Q: What does PET-OMAD-S (machine-learned potential) give for AgAuCa2 in Amm2, #38?
A: The formation energy is -0.54 eV per atom.

Q: What does MACE-MPA-0 (machine-learned potential) give for NbSc2Zn in P4/mmm, #123?
A: The lowest optical phonon at the zone centre (negative if imaginary) is 96.81 cm⁻¹.

Experimentally, SiO2 (P41212) has a shear modulus of 39.1 GPa (single crystal, Brillouin scattering), a Young's modulus of 65 GPa (low cristobalite, 296 K), a C11 of 59.4 GPa (single crystal, Brillouin scattering), a C12 of 3.8 GPa (single crystal, Brillouin scattering), a C13 of -4.4 GPa (Brillouin scattering) and a C33 of 42.4 GPa (Brillouin scattering).
Q: What does DFT (r2SCAN) give for alpha-cristobalite SiO2 in P41212?
A: The shear modulus (Hill average) is 42.21 GPa, the Young's modulus (Hill average) is 63.80 GPa, the elastic constant C11 is 56.26 GPa, the elastic constant C12 is 5.46 GPa, the elastic constant C13 is -9.30 GPa and the elastic constant C33 is 45.71 GPa.

Q: What does PBEsol+DMFT give for ZrNb3N4 in I4/mmm?
A: The computed band gap is 0.00 eV.